- rhombohedral TiVO3 in R3c, biaxially strained by -2.4% in the (11-20) plane: DFT-PBE mean atomic volume 10.1 A^3/atom
- GeSiO4 in Cmmm: revPBE (remark: without LO-TO splitting) ω_max(Γ) 833 cm-1
- tetragonal In in I4_1/amd: revTPSS mean atomic volume 26.3 A^3/atom; vs experimental value: In (I4/mmm): volume 26.14 Å³/atom (diffraction)
- tetragonal ordered CsCl0.5Br0.5 in P4/mmm, biaxially strained by -1.5% in the (001) plane: PBEsol+D3(BJ) calculated bandgap 4.71 eV
- stishovite (SiO2) in P42/mnm: DFT (LDA) G_VRH 219.8 GPa, Young's modulus (Voigt–Reuss–Hill average) 534.4 GPa, elastic stiffness coefficient c11 450.8 GPa, elastic stiffness coefficient c12 225.9 GPa, elastic stiffness coefficient c13 192.3 GPa; vs experimental value: shear modulus 220 GPa (ultrasonic sound velocities), Young's modulus 536.2 GPa (single crystal, Hill average of measured single-crystal constants), C11 453 GPa (stishovite (rutile structure), 298 K), C12 207 GPa (stishovite, Brillouin scattering), C13 203 GPa (stishovite (rutile structure), 298 K)
- tetragonal TiIrCo2 in P4/mmm, biaxially strained by -0.5% in the (110) plane: DFT-PBEsol near-Fermi-level density of states (DOS, window half-width ≈ 0.2 eV) 1.046 states/eV per atom, mean Fermi speed 3.148 10⁵ m/s, elastic strain energy 1.179 meV atom⁻¹, average of the two in-plane principal stresses (tension taken as positive) -2.712 GPa
- Cu2P2O7 in C2, on the lattice of Cu2V2O7: DFT-PBE avg. NN distance rNN 1.624 Å, average of the 4 shortest interatomic distances from the P site 1.568 Å
- monoclinic RuNbN2 in P2/m: DFT (LDA) average of the 6 shortest interatomic distances from the Ru site 2.125 Å
- Hg2SSe in P3m1, -1% uniaxial strain along [0001]: DFT-PBEsol ⟨ε⊥⟩ 0.324 %
- CaGe2 in Cmmm: DFT (LDA) (remark: doubtful: it includes the strain energy of another functional's geometry) E − E(P63mc) 101.1 meV atom⁻¹
- tetragonal LuNbO4 in P-4m2, at 8 GPa: HSE06@PBE calculated bandgap 3.90 eV
- luzonite-type Ga0.75Al0.25As, at 2 GPa: DFT (r2SCAN) a 5.622 Å, ρ 5.007 g/cm³, avg. NN distance rNN 2.434 Å, shortest center-to-vertex distance in the Ga coordination polyhedron 2.435 Å, distance from Ga to its farthest first-shell neighbor 2.435 Å, change in cell volume -2.524 %